First-principles data

Bi<sub>7</sub>Sb (space group R3m), +2% uniaxial strain along [0001], other dimensions held / DFT-PBE / average distance from each atom to its closest neighbor 3.063 Å / shortest Bi–X distance (X in the first shell) 3.028 Å / distance from bismuth to the furthest atom in its first coordination sphere 3.105 Å
TaMo<sub>6</sub> (space group Fmmm) / PET-MAD-S 1.6 (machine-learned potential) / Voigt–Reuss–Hill shear modulus 95.91 GPa / VRH-averaged elastic modulus E 243.0 GPa
matlockite-type BaFI (space group P4/nmm) / DFT-PBE / density 5.202 g/cc / average distance from each atom to its closest neighbor 3.009 Å / length of lattice vector a 4.643 Å / cell parameter along the c axis 8.386 Å / average distance from the I site to its 9 nearest neighbors 3.708 Å [experiment: a = 4.66 Å (PbFCl type); BaFI (P4/nmm): density = 5.45 g/cm³ (Eu-doped)]
SrPbTi2O6 (space group P4/mmm), at 9 GPa / DFT (r2SCAN) (remark: doubtful) / CBM effective mass 0.64 m_e
La<sub>2</sub>MnCoPb<sub>2</sub> (space group P-4m2) / DFT (LDA) (remark: doubtful: it includes the strain energy of another functional's geometry) / formation energy -0.14 eV atom⁻¹
Ge<sub>2</sub>ZrTiO<sub>6</sub> (space group P4/mmm) / DFT-PBEsol / CBM effective mass 0.25 m_e
PbRuO<sub>3</sub> (space group Pm-3m), at 5 GPa / DFT-PBE / density of states at the Fermi level 0.509 states/eV per atom / near-E<sub>F</sub> spin polarization -9.94 % / largest local magnetic moment (spin contribution) 1.112 μ_B
ordered Sn<sub>0.1</sub>Si<sub>0.4</sub>Ge<sub>0.5</sub> (space group I-4m2), -1.5% biaxial strain in the (001) plane / PET-OMAD-S (machine-learned potential) / V/N 22.2 Å³ per atom
ordered W<sub>0.5</sub>Mo<sub>0.5</sub>S<sub>2</sub> (space group Cm), -3.6% biaxial strain in the (100) plane / HSE06@PBE / calculated band-gap energy 1.63 eV [experiment: unstrained W0.5Mo0.5S2 (alloy, P63/mmc): band gap = 1.4 eV (photoluminescence at ambient conditions)]
CdZnGeO4 (space group Pmc21), on the lattice of CdZnSnO4 / DFT-PBEsol / calculated band-gap energy 0.57 eV
SnMoTe4 (space group P2/m) / r2SCAN+rVV10 / electronic DOS in a window of about ±0.2 eV centered on the Fermi energy 0.587 states/eV per atom
ordered Zr<sub>0.5</sub>Ti<sub>0.5</sub>Si (space group Pmm2) / DFT-PBE / formation energy -0.51 eV atom⁻¹
CrMoN<sub>2</sub> (space group P-6m2) / DFT (LDA) (remark: not the ground state) / V/N 8.8 Å³ per atom
IrNi<sub>3</sub>Si<sub>4</sub> (space group Pm) / DFT (LDA) (remark: doubtful: it includes the strain energy of another functional's geometry) / formation energy -0.62 eV atom⁻¹
KNbSe3 (space group R3m), at 4.5 GPa / DFT (r2SCAN) (remark: doubtful: the gap is so narrow that the bands may be crossed or inverted) / calculated band-gap energy 0.06 eV
ordered Hf<sub>0.5</sub>Zr<sub>0.5</sub>Cl<sub>4</sub> (space group P2) / HSE06@PBE / calculated minimum direct band gap 5.245 eV
W<sub>2</sub>Mo (space group Cmme), +3.6% biaxial strain in the (001) plane, other dimensions held / DFT (r2SCAN) / average distance from each atom to its closest neighbor 2.769 Å / shortest W–X distance (X in the first shell) 2.767 Å / distance from tungsten to the furthest atom in its first coordination sphere 2.847 Å
CuSnO<sub>2</sub>, two-dimensional (2D) nanosheet / DFT-PBEsol (remark: doubtful) / electronic DOS in a window of about ±0.2 eV centered on the Fermi energy 0.254 states/eV per atom
ScZn<sub>3</sub>CrO<sub>6</sub> (space group R3m) / PBE+U / net magnetization 0.27 μ_B/atom
WS<sub>2</sub>, two-dimensional (2D) nanosheet / DFT-PBEsol / VBM depth below vacuum 5.74 eV
LuSbAs (space group C2) / DFT-PBE / electronic DOS in a window of about ±0.4 eV centered on the Fermi energy 0.275 states/eV per atom
ordered TaAs<sub>0.5</sub>P<sub>0.5</sub> (space group Imm2), +1.5% uniaxial strain along [010] / DFT (r2SCAN) / calculated band-gap energy 0.00 eV
HfTi<sub>4</sub>Cr<sub>2</sub>N<sub>7</sub> (space group R3m) / DFT (r2SCAN) (remark: doubtful: it includes the strain energy of another functional's geometry) / formation energy -1.58 eV atom⁻¹
α-NiS / BLYP / electronic DOS in a window of about ±0.2 eV centered on the Fermi energy 0.724 states/eV per atom / average electron speed at the Fermi level 3.066 10⁵ m/s
In<sub>2</sub>MnGeTe<sub>5</sub> (space group P3m1) / DFT (LDA) / net magnetization 0.46 μ_B/atom
BiSbSe<sub>4</sub> (space group Cmmm) / DFT-PBEsol / electronic DOS in a window of about ±0.2 eV centered on the Fermi energy 0.750 states/eV per atom
Ga<sub>5</sub>AlP<sub>6</sub> (space group Pm), -3% biaxial strain in the (001) plane / DFT-PBEsol / calculated band-gap energy 1.06 eV
ordered TlCl<sub>0.5</sub>Br<sub>0.5</sub> (space group Amm2) / DFT-PBE / V/N 35.1 Å³ per atom
CsTlP<sub>2</sub>S<sub>6</sub> (space group Imm2) / DFT-PBEsol / distance from sulfur to the furthest atom in its first coordination sphere 2.148 Å
ordered In<sub>0.8</sub>Ga<sub>0.2</sub>P (space group Imm2), -3.6% uniaxial strain along [001], other dimensions held / DFT (LDA) / calculated minimum direct band gap 0.827 eV [experiment: unstrained In0.8Ga0.2P (alloy, F-43m): band gap = 1.54 eV (single crystal, 300 K, direct, absorption)]
cubic perovskite BaTiO<sub>3</sub> / GW (G₀W₀@PBE) / calculated minimum direct band gap 3.212 eV [experiment: band gap = 3.41 eV (thermal gap from high-temperature equilibrium conductivity (above 600 C), conductivity minimum vs PO2)]
fluorite-type PtSn2 (space group Fm-3m), -1.6% biaxial strain in the (001) plane / PET-OMat-S (machine-learned potential) / lowest zone-center optical phonon frequency (negative if imaginary) 119.0 cm⁻¹